Computed values

HfTi3C4 in P-43m / PBE / V/N 13.9 Å^3/atom
iron diantimonide (FeSb2) in I4/mcm, +1% strain along the [001] axis, no transverse cell relaxation / PBEsol / nearest-neighbor distance averaged over all atoms 2.747 angstrom / smallest first-neighbour distance of antimony 2.747 angstrom / distance from antimony to the furthest atom in its first coordination sphere 3.538 angstrom
InAlP2 in P-4m2 / LDA / harmonic mean of the directional hole effective masses 0.246 m_e
gallium nitride (GaN) / PBE / bulk modulus 183 GPa [experiment: bulk modulus 195 GPa (wurtzite)]
wurtzite GaAs in P63mc, -0.75% biaxial strain in the (0001) plane / PBEsol / length of lattice vector a 3.980 angstrom / c 6.631 angstrom / mass density 5.281 g/cm^3 / nearest-neighbor distance averaged over all atoms 2.449 angstrom / smallest first-neighbour distance of gallium 2.449 angstrom / distance from gallium to the furthest atom in its first coordination sphere 2.469 angstrom [experiment: unstrained GaAs (F-43m): density 5.32 g/cm³ (semi-insulating); unstrained GaAs (P63mc): a = 3.989, c = 6.564 Å (powder)]
cubic strontium zirconate in Pm-3m, (111)-plane biaxial strain: +2% / PBE / length of lattice vector a 4.200 angstrom / mass density 5.089 g/cm^3 / nearest-neighbor distance averaged over all atoms 2.267 angstrom / smallest first-neighbour distance of strontium 2.935 angstrom / distance from strontium to the furthest atom in its first coordination sphere 3.004 angstrom / strain perpendicular to the (111) plane -1.530 % [experiment: unstrained SrZrO3 (cubic perovskite, Pm-3m): a = 4.154 Å, density 5.48 g/cm³ (pycnometry)]
NiAg in P-6m2 / PBE / lowest optical-branch frequency at the BZ center (negative for an imaginary mode) 90.91 cm⁻¹
SiGe in Pmm2 / PBE / computed E_g 0.42 eV [experiment: Si0.5Ge0.5 (alloy, amorphous): optical gap 1.45 eV (film, hydrogenated a-Si,Ge:H, about 50 at.% Ge, glow discharge, Tauc plot)]
Hf8Si7Ge in C2/m / PBE / density of states within about 0.4 eV of the Fermi energy 0.450 states/eV per atom
Zr3Ta2Nb2N7 in R3m, on the lattice of Ti3Ta2Nb2N7 / PBE / nearest-neighbor distance averaged over all atoms 2.161 angstrom / mean distance d_avg of the 6 nearest atoms from the Zr site 2.204 angstrom
MgZnO2 in P3m1 / PBE+D3 (remark: doubtful: it includes the strain energy of another functional's geometry) / energy difference ΔE with respect to the Amm2 phase -7.88 meV/atom
Ga3Al2PAs4 in R3m / PBE / heat of formation -0.41 eV per atom
hafnium oxide (HfO2) in P4_2/nmc, 12 GPa / HSE06@PBE / computed E_g (direct) 6.615 eV [experiment: HfO2 (phase not stated) at ambient pressure: smallest direct gap 5.9 eV]
ScBiO3 in Cc / HSE06 / computed E_g 3.82 eV
LaLuAl2O6 in I-42m, +2% uniaxial strain along [110] / PBE (remark: doubtful) / harmonic mean of the directional hole effective masses 3.048 m_e
Ta2InSnS4 in P-6m2, -1.5% uniaxial deformation along [0001] / PBEsol / density of states within about 0.4 eV of the Fermi energy 0.326 states/eV per atom / strain energy per atom 2.521 meV/atom / applied uniaxial stress (σ > 0 for tension) -2.506 GPa